## MnFePd [Fmm2]
MACE-MPA-0 (machine-learned potential) results
elastic-constant Debye temperature TD: 339.9 K

## Cu₆Al₅ [C2/c, No. 15]
PET-OMAD-S (machine-learned potential) results
lowest Γ-point phonon frequency excluding acoustic modes (imaginary reported as negative): 54.13 cm-1

## Hf₂NbO₆ [P3̄m1, No. 164]
PBEsol results
volume: 10 Å³ per atom

## Bi₂Se₂Te, ultrathin sheet, +1.6% biaxial strain in its plane
CHGNet 0.3.0 (machine-learned potential) results
remark: without LO-TO splitting
top zone-centre optical mode: 99 cm-1

## Ba₃P₄ [Fdd2, No. 43], on the lattice of Sr3P4
PBE results
remark: doubtful: the gap is so narrow that the bands may be inverted
conduction-band effective mass: 0.35 mₑ

## TaNbSi4 [P2]
PBEsol results
formation energy per atom: -0.6 eV per atom

## SbVTe₄, ultrathin sheet, -1.5% uniaxial strain in its plane, at right angles to a shortest lattice vector
PBE results
a-axis lattice constant: 3.783 Å
cell parameter along the b axis: 7.217 Å
⟨dNN⟩: 2.763 Å
vertical distance between the top and bottom atoms: 3.457 Å
shortest Te–neighbor distance in the first coordination shell: 2.705 Å
first-shell Te bond distance (max.): 2.984 Å

## ZrCS [C2/m]
r2SCAN results
electronic density of states near the Fermi level (within about 0.2 eV): 0.223 states/eV per atom

## Ti₂HgC₂ [P4mm, No. 99], -0.75% uniaxial strain along [110]
PBE results
a-axis lattice constant: 3.997 Å
unit cell dimension c: 5.362 Å
ρ_calc: 6.212 g cm⁻³
⟨dNN⟩: 2.105 Å
shortest Hg–neighbor distance in the first coordination shell: 2.227 Å
first-shell Hg bond distance (max.): 2.227 Å

## zinc-blende boron phosphide, -2.4% biaxial strain in the (110) plane
GFN1-xTB (tight binding) results
strain energy: 17.82 meV atom⁻¹
average of the two in-plane principal stresses (tension taken as positive): -10.29 GPa

## MgCu2-type YFe₂, -4.5% biaxial strain in the (111) plane
PBE results
a-axis lattice constant: 7.152 Å
ρ_calc: 7.319 g cm⁻³
⟨dNN⟩: 2.626 Å
shortest Y–neighbor distance in the first coordination shell: 2.893 Å
first-shell Y bond distance (max.): 3.207 Å
strain perpendicular to the (111) plane: 3.732 %
measured: unstrained YFe2 (C15 cubic Laves phase, Fd-3m): a = 7.357 Å (300 K, powder XRD)

## InGa₃Al₂P₆ [R3, No. 146], +1% uniaxial strain along [1-100]
vdW-DF results
theoretical smallest direct gap: 1.447 eV

## Sn₂ZrSiO₆ [Amm2, No. 38], on the lattice of Ge2ZrSiO6
PBE results
conduction-band effective mass: 0.38 mₑ

## SnPtS₄ [P2/m, No. 10], at 2 GPa
HSE06@PBE results
theoretical band gap: 1.0 eV

## CrTaC₂ [P4/mmm, No. 123]
r²SCAN+rVV10 results
volume: 10 Å³ per atom

## In₄Ga₂N₃As₃ [Cm, No. 8]
PBE results
ρ_calc: 5.890 g cm⁻³
⟨dNN⟩: 2.239 Å
a-axis lattice constant: 16.79 Å
cell parameter along the b axis: 3.862 Å
unit cell dimension c: 7.742 Å
angle between the a and c axes of the conventional cell: 103.5 degrees

## Si₂GeO₆ [C222, No. 21], -0.8% uniaxial strain along [100]
PBE results
volume: 15 Å³ per atom

## CuAu-ordered GaP₀.₅As₀.₅, +2% biaxial strain in the (100) plane
PBE results
volume: 23 Å³ per atom

## PbZn2PSb [P4mm], at 1 GPa
MACE-MPA-0 (machine-learned potential) results
volume: 25 Å³ per atom

## CuAu-ordered In₀.₅Ga₀.₅Sb, -1% biaxial strain in the (001) plane
PBEsol results
strain perpendicular to the (001) plane: 1.007 %

## KScSn₂O₆ [Amm2, No. 38]
MACE-MPA-0 (machine-learned potential) results
lowest Γ-point phonon frequency excluding acoustic modes (imaginary reported as negative): 57.39 cm-1

## manganese bismuth (MnBi) [P6₃/mmc, No. 194], +2.4% biaxial strain in the (0001) plane, other dimensions held
AM05 results
remark: doubtful
strain energy: 11.12 meV atom⁻¹

## CeFeIrP₂ [I4̄m2, No. 119]
r2SCAN results
remark: doubtful
electronic density of states near the Fermi level (within about 0.2 eV): 1.096 states/eV per atom

## W₄VN₅ [I4/m, No. 87], at 4.5 GPa
PBEsol results
volume: 10 Å³ per atom